DFT results

Task: estimate the HSE06 hybrid DFT result for AgCuInGaTe4 (I-4).
Answer: mean atomic volume 30.7 Å³ per atom

Task: estimate the r2SCAN meta-GGA result for RbZn4As3 (P4/mmm).
Answer: mean atomic volume 22.4 Å³ per atom
In experiments on it, the volume is 22.52 Å³/atom (200 K, diffraction).

Q: What does r²SCAN+rVV10 give for NiB (Cmcm)?
A: The mean atomic volume is 7.8 Å³ per atom.
Measurements on it find a volume of 8.02 Å³/atom (diffraction).

Task: estimate the r2SCAN meta-GGA result for Sc7TaB24O48 (P1).
Answer: mean atomic volume 11.2 Å³ per atom